Computed values

optB88-vdW run on rhombohedral Rb3WO3F3 (R3, No. 146) finished: cell volume per atom = 19.0 Å³ per atom
LDA+U run on O1-nickel(IV) oxide (P-3m1, No. 164) finished: cell volume per atom = 9.1 Å³ per atom
r²SCAN+D4 run on Be4SeO3 (P-43m) finished: cell volume per atom = 9.1 Å³ per atom
HISS run on monoclinic Na2MgZrTe4 (P2/m, No. 10) finished: cell volume per atom = 29.0 Å³ per atom
GGA-PBEsol run on MnP-type PtGe (Pnma), -3% biaxial strain in the (001) plane finished: cell volume per atom = 15.8 Å³ per atom [experimental value: unstrained PtGe (Pnma): volume = 16.08 Å³/atom (diffraction)]
optB88-vdW run on trigonal CsNaPH (P3m1, No. 156) finished: cell volume per atom = 27.0 Å³ per atom
SOGGA11 run on tetragonal MgCuZn2 (I-4m2, No. 119) finished: cell volume per atom = 16.0 Å³ per atom
HSE run on rhombohedral silver fulminate (AgNCO), pressurized to 8 GPa finished: cell volume per atom = 13.9 Å³ per atom [experimental value: AgNCO (R-3) at ambient pressure: volume = 16.27 Å³/atom (diffraction)]
GGA-PBEsol run on BeZn3S2Se2 (Cmm2), +0.5% biaxial strain in the (001) plane finished: cell volume per atom = 19.4 Å³ per atom
MACE-MPA-0+D3(BJ) (machine-learned potential) run on HOF (P212121), at 3 GPa (remark: doubtful: it relaxed to a cell whose proportions differ from the given one's by over 8%) finished: cell volume per atom = 9.0 Å³ per atom
r²SCAN run on cubic palladium (Fm-3m, No. 225) finished: cell volume per atom = 14.9 Å³ per atom [experimental value: volume = 14.71 Å³/atom (diffraction)]
r²SCAN run on trigonal ZrAg5O3 (P31m, No. 157) finished: cell volume per atom = 15.3 Å³ per atom
PET-MAD-S 1.6 (machine-learned potential) run on rhombohedral ordered Hg0.4Zn0.6Se (R3m, No. 160) finished: cell volume per atom = 25.4 Å³ per atom
PBEsol+D3 run on tetragonal SrCu2Se2 (I4/mmm, No. 139) finished: cell volume per atom = 19.2 Å³ per atom
r²SCAN+SOC run on monoclinic ordered Cs0.5Rb0.5HS (Pm, No. 6) finished: cell volume per atom = 29.1 Å³ per atom
rVV10 run on monoclinic ordered HfSe1.75S0.25 (Cm, No. 8) finished: cell volume per atom = 25.7 Å³ per atom
r²SCAN run on orthorhombic BaSrBiInS5 (Cmc21, No. 36) finished: cell volume per atom = 26.6 Å³ per atom
PET-OMAD-S (machine-learned potential) run on orthorhombic Ti2TaMo3 (Cmmm, No. 65), +1% uniaxial strain parallel to [100] finished: cell volume per atom = 15.7 Å³ per atom
BLYP run on tetragonal Y3Ir2Au (P4/mmm, No. 123) finished: cell volume per atom = 22.0 Å³ per atom
MS-B86bl run on rhombohedral Ti2InN (R3m, No. 160) finished: cell volume per atom = 14.4 Å³ per atom
PET-OMat-S (machine-learned potential) run on C15 TaV2 (Fd-3m, No. 227), -1% uniaxial strain parallel to [110] finished: cell volume per atom = 15.1 Å³ per atom [experimental value: unstrained TaV2 (Fd-3m): volume = 15.29 Å³/atom (diffraction)]
GGA-PBEsol run on alpha-divanadium pentoxide (Pmmn, No. 59) finished: cell volume per atom = 12.7 Å³ per atom [experimental value: volume = 12.65 Å³/atom (diffraction)]
DFT-LDA run on trigonal Si5C (P3m1, No. 156), biaxially strained by +1.6% in the (0001) plane finished: cell volume per atom = 16.7 Å³ per atom
r²SCAN-L run on tetragonal AgCu2Sn (P4mm, No. 99) finished: cell volume per atom = 16.6 Å³ per atom
rVV10 run on tetragonal beryllium selenide (P4/nmm, No. 129) finished: cell volume per atom = 18.9 Å³ per atom
WC run on ZrV3C4 (Pm-3m) finished: cell volume per atom = 9.9 Å³ per atom
GFN1-xTB (tight binding) run on rhombohedral Ti3NbCN3 (R3m, No. 160) finished: cell volume per atom = 8.8 Å³ per atom
optPBE-vdW run on Ti3HfCu2 (P4/mmm) finished: cell volume per atom = 16.4 Å³ per atom
r²SCAN run on trigonal AlSiP (P3m1, No. 156), biaxially strained by -1.5% in the (0001) plane finished: cell volume per atom = 20.0 Å³ per atom
PET-MAD-S 1.6+D3(BJ) (machine-learned potential) run on Sc3Al2GaN6 (P3m1) finished: cell volume per atom = 12.4 Å³ per atom
DFT-LDA run on cubic Ni4Al3Ge (Im-3m, No. 229) finished: cell volume per atom = 11.5 Å³ per atom
r²SCAN+SOC run on FrYTe2 (P63/mmc) finished: cell volume per atom = 40.6 Å³ per atom